EAM (force field) run on CoPtPdNi (P4mm) finished: volume = 12.9 Å³ per atom
DFT-PBE run on Li2Ag5 (C2/m) finished: volume = 17.1 Å³ per atom
WC run on NaPb2ReO6 (Fm-3m) finished: volume = 13.3 Å³ per atom
rSCAN run on Li2BiSbO6 (R3) finished: volume = 11.8 Å³ per atom
DFT-PBEsol run on HfTi2V2N5 (Immm) finished: volume = 9.5 Å³ per atom
MACE-MPA-0 (machine-learned potential) run on SiO2 (silica) (P6322) finished: volume = 16.3 Å³ per atom [experimental value: SiO2 (P3221): volume = 12.56 Å³/atom (298 K, diffraction)]
DFT-PBEsol run on MgSb2O6 (magnesium antimonate) (P42/mnm) finished: volume = 11.3 Å³ per atom [experimental value: volume = 10.97 Å³/atom (diffraction)]
PET-OMat-S (machine-learned potential) run on PdIrGe (Pm) finished: volume = 15.4 Å³ per atom
r2SCAN+D3(BJ) run on 3R-MoS2 (R3m) finished: volume = 17.8 Å³ per atom [experimental value: volume = 17.73 Å³/atom (diffraction)]
PET-OMat-S (machine-learned potential) run on B2 AlCo (Pm-3m) finished: volume = 11.6 Å³ per atom
SevenNet-l3i5 (machine-learned potential) run on Hg2SSe (P3m1) finished: volume = 29.0 Å³ per atom
PET-MAD-S 1.6 (machine-learned potential) run on InGa3Sb4 (P-43m) finished: volume = 30.4 Å³ per atom
DFT-PBEsol run on TiWAl3Sn (Fdd2) finished: volume = 19.2 Å³ per atom
DFT-PBEsol run on rosiaite (lead metaantimonate) finished: volume = 14.7 Å³ per atom [experimental value: volume = 14.49 Å³/atom (diffraction)]
DFT (LDA) run on alpha-tin finished: volume = 33.0 Å³ per atom [experimental value: volume = 34.19 Å³/atom (diffraction)]
PBE+D3(BJ) run on ZrTiBr2 (P3m1) finished: volume = 22.4 Å³ per atom